| Crystal | Symmetry | Case | Theory | Remark | Result | experiment |
|---|---|---|---|---|---|---|
| Fe2Mn | C2/m | +1.5% uniaxial strain along [010] | GGA-PBEsol | - | average DOS within approximately ±0.4 eV of the Fermi level 1.171 states/eV per atom; maximum atom-resolved spin moment 1.424 μB; E(ε) − E(0) 1.825 meV/atom; axial stress under uniaxial loading (tensile positive) 3.824 GPa | - |
| TaNb2Ni2Al7 | Cm | - | DFT-LDA | - | average DOS within approximately ±0.4 eV of the Fermi level 0.614 states/eV per atom | - |
| MnFe2Ni8 | C2/m | - | GGA-PBEsol | - | average DOS within approximately ±0.4 eV of the Fermi level 1.117 states/eV per atom; spin polarisation near the Fermi level -32.61 %; maximum atom-resolved spin moment 3.112 μB | - |
| Cr2B (dichromium boride) | Fddd | +2.4% biaxial strain in the (001) plane | HSE | - | average DOS within approximately ±0.4 eV of the Fermi level 0.485 states/eV per atom; E(ε) − E(0) 22.41 meV/atom; avg. in-plane stress (+ = tension) 15.88 GPa | - |
| Nb3VCr2Co2 | Cmcm | - | HSE12s | - | average DOS within approximately ±0.4 eV of the Fermi level 0.461 states/eV per atom | - |
| TiVRh | P2/c | - | GGA-PBEsol | - | average DOS within approximately ±0.4 eV of the Fermi level 1.036 states/eV per atom | - |
| BaTl2O4 | Cmcm | +1.5% uniaxial strain along [001] | GGA-PBEsol | - | average DOS within approximately ±0.4 eV of the Fermi level 0.254 states/eV per atom; E(ε) − E(0) 0.984 meV/atom; axial stress under uniaxial loading (tensile positive) 1.380 GPa | - |
| Ba4Au8SnBiAs6 | I-42m | - | r²SCAN | - | average DOS within approximately ±0.4 eV of the Fermi level 0.326 states/eV per atom | - |
| γ-tungsten oxide (W18O49) | - | -0.75% biaxial strain in the (001) plane | HSE12 | - | average DOS within approximately ±0.4 eV of the Fermi level 0.144 states/eV per atom; E(ε) − E(0) 2.551 meV/atom; avg. in-plane stress (+ = tension) -4.132 GPa | - |
| Cr2MoMnO8 | Cm | - | GGA-PBEsol | - | average DOS within approximately ±0.4 eV of the Fermi level 0.456 states/eV per atom; spin polarisation near the Fermi level -0.55 %; maximum atom-resolved spin moment 2.383 μB | - |
| Sn3Sb2Se3Te3 | C2/m | - | r²SCAN | - | average DOS within approximately ±0.4 eV of the Fermi level 0.314 states/eV per atom | - |
| In2GaAs3 | C2/m | -2% biaxial strain in the (001) plane | r²SCAN | - | average DOS within approximately ±0.4 eV of the Fermi level 0.296 states/eV per atom; E(ε) − E(0) 9.012 meV/atom; avg. in-plane stress (+ = tension) -3.077 GPa | - |
| W3Te4 | P63/m | - | HSEsol | - | average DOS within approximately ±0.4 eV of the Fermi level 0.403 states/eV per atom | - |
| NpSi3 | P4/mmm | +1.6% biaxial strain in the (001) plane | GGA-PBEsol | - | average DOS within approximately ±0.4 eV of the Fermi level 1.143 states/eV per atom; maximum atom-resolved spin moment 2.494 μB; E(ε) − E(0) 6.858 meV/atom; avg. in-plane stress (+ = tension) 4.169 GPa | - |
| ordered SnS0.2SeTe0.8 | P3m1 | +2% biaxial strain in the (0001) plane | DFT-LDA | - | average DOS within approximately ±0.4 eV of the Fermi level 0.330 states/eV per atom | - |
| ordered In2.5Ga0.5Te4 | I-4 | - | HSE | - | average DOS within approximately ±0.4 eV of the Fermi level 0.254 states/eV per atom | - |
| YRu3AlSn | P63/mmc | +3.6% biaxial strain in the (0001) plane | r2SCAN+D3(BJ)-ATM | - | average DOS within approximately ±0.4 eV of the Fermi level 1.036 states/eV per atom; E(ε) − E(0) 35.83 meV/atom; avg. in-plane stress (+ = tension) 8.206 GPa | - |
| WTiTa2O8 | Cm | on the lattice of WTiV2O8 | r²SCAN | - | average DOS within approximately ±0.4 eV of the Fermi level 0.174 states/eV per atom | - |
| TaSn3Se6Te2 | P-6m2 | - | r2SCAN+D3(BJ) | - | average DOS within approximately ±0.4 eV of the Fermi level 0.456 states/eV per atom | - |
| Ge5C7 | Cm | - | r²SCAN | - | average DOS within approximately ±0.4 eV of the Fermi level 0.164 states/eV per atom | - |
| U2RhIn8 | P4/mmm | - | PBEsol+SOC | not the ground state | average DOS within approximately ±0.4 eV of the Fermi level 1.230 states/eV per atom; maximum atom-resolved spin moment 1.872 μB; largest orbital moment magnitude on any atom 2.643 μB | ordered moment 1.7 μB (single crystal, for U, single-crystal neutron diffraction) |
| Nb2WReS8 | Pmm2 | on the lattice of Nb2WReSe8 | GGA-PBEsol | - | average DOS within approximately ±0.4 eV of the Fermi level 0.481 states/eV per atom; maximum atom-resolved spin moment 0.000 μB | - |
| ReNiSn | P-42m | - | r²SCAN | - | average DOS within approximately ±0.4 eV of the Fermi level 1.005 states/eV per atom; energy relative to the ordered F-43m structure 49.72 meV/atom | - |
| ordered Zr0.2Ti0.8Se2 | P-3m1 | on the lattice of ZrTi4S10 | DFT-LDA | - | average DOS within approximately ±0.4 eV of the Fermi level 0.354 states/eV per atom | - |